Crystal & Symmetry & Case & Theory & Remark & Result & measured \\
\hline
EuHfO6SnSr & F-43m & - & LAK & - & maximum site-projected spin moment 6.524 μ_B & - \\
MnB4 & Immm & spins alternating (001) planes & LDA & - & maximum site-projected spin moment 0.546 μ_B & - \\
ferric arsenate & Cmcm & - & PBEsol & - & maximum site-projected spin moment 3.698 μ_B & FeAsO4 (P21/c): ordered moment 4.01 μB (for Fe, 4.2 K, time-of-flight neutron powder diffraction) \\
C6Nb3Ni20 & Fm-3m & - & PBE & - & maximum site-projected spin moment 0.000 μ_B & - \\
Co3O4 & Fd-3m & - & PBE & not the ground state & maximum site-projected spin moment 2.410 μ_B & ordered moment 3.4 μB (spinel, for Co, neutron diffraction) \\
Gd6MgS14Si2 & P3 & - & PBE+U & - & maximum site-projected spin moment 6.860 μ_B & - \\
AgCuO4V2 & Cm & - & PBE+U & - & maximum site-projected spin moment 1.910 μ_B & - \\
magnesiochromite (magnesium chromite) & - & with the lattice vectors of MgTi2O4 & PBE & - & maximum site-projected spin moment 2.844 μ_B & unstrained MgCr2O4 (Fd-3m): ordered moment 2.63 μB (for Cr, 4.2 K) \\
NiP2Ta2 & P63/mmc & - & PBE & - & maximum site-projected spin moment 0.000 μ_B & - \\
nickel oxide & R-3m & - & PBEsol+U & - & maximum site-projected spin moment 1.625 μ_B & ordered moment 1.8 μB (NaCl type, rhombohedrally distorted, for Ni) \\
CuFI2V & C2/m & - & HSE06 & - & maximum site-projected spin moment 2.114 μ_B & - \\
CuSi4V2 & Cmcm & - & PBE & - & maximum site-projected spin moment 0.000 μ_B & - \\
VRhGe & P21/m & - & PBE & - & maximum site-projected spin moment 1.430 μ_B & - \\
BaMnSb2 & I4/mmm & - & r²SCAN & - & maximum site-projected spin moment 4.022 μ_B & ordered moment 3.95 μB (for Mn, at 4 K, by neutron diffraction, on a single crystal) \\
Ba3O5V & I4/mcm & - & r²SCAN & - & maximum site-projected spin moment 0.698 μ_B & - \\
grattarolaite (Fe3O7P) & - & - & PBE & not the ground state & maximum site-projected spin moment 3.957 μ_B & ordered moment 4.3 μB (rhombohedral, non-centrosymmetric, powder, for Fe) \\
Ni3O6Se & R3 & under biaxial strain of +1% in the (10-10) plane, other dimensions fixed & PBEsol & not the ground state & maximum site-projected spin moment 1.538 μ_B; strain energy per atom 2.511 meV/atom; half-trace of the in-plane stress tensor (compression negative) 4.055 GPa & - \\
K2MnO7P2 & P-421m & - & r²SCAN & - & maximum site-projected spin moment 4.530 μ_B & - \\
KCr3O8 & C2/m & - & HSE06 & - & maximum site-projected spin moment 2.727 μ_B & - \\
CoFe2K2 & Cmce & - & PBE & - & maximum site-projected spin moment 2.760 μ_B & - \\
MgCo5O6 & P3m1 & at 8 GPa & vdW-DF-C09 & - & maximum site-projected spin moment 2.454 μ_B & - \\
ClINi & - & nanosheet, both in-plane lattice constants changed by +0.5% & LDA+U & - & maximum site-projected spin moment 1.486 μ_B & - \\
CrNaP2S7 & C2 & biaxially strained by +1.2% in the (001) plane & PBE & - & maximum site-projected spin moment 2.811 μ_B; strain energy per atom 1.202 meV/atom; half-trace of the in-plane stress tensor (compression negative) 0.719 GPa & - \\
Fe4Ni3O12Y & Im-3 & - & r²SCAN & - & maximum site-projected spin moment 3.920 μ_B & - \\
cuprous chromite & C2/m & pressurized to 20 GPa & RPBE & - & maximum site-projected spin moment 2.450 μ_B & CuCrO2 (R-3m) at ambient pressure: ordered moment 2.8 μB (single crystal, for Cr, 5 K, neutron diffraction) \\
BiFe2O6Sb & Cm & - & PBE & - & maximum site-projected spin moment 3.924 μ_B & - \\
O6Pb2RuTi & Pmm2 & - & PBE & - & maximum site-projected spin moment 0.453 μ_B & - \\
perovskite KNiF3 & Pm-3m & - & RPBE & - & maximum site-projected spin moment 1.635 μ_B & ordered moment 2.2 μB (cubic, for Ni, 4.2 K) \\
rhombohedral chromium(III) chloride & R-3 & - & LDA & - & maximum site-projected spin moment 3.121 μ_B & ordered moment 2.86 μB (single crystal, for Cr, 5.5 K, single-crystal neutron diffraction) \\
Cl2NiO8 & - & nanosheet, both in-plane lattice constants changed by +1% & r²SCAN & - & maximum site-projected spin moment 1.706 μ_B & - \\
CeCu2Ge2 & I4/mmm & - & LDA & - & maximum site-projected spin moment 0.430 μ_B & ordered moment 0.74 μB (for Ce, incommensurate magnetic structure, neutron diffraction) \\
B6Ni21Ta2 & Fm-3m & - & PBE & - & maximum site-projected spin moment 0.000 μ_B & - \\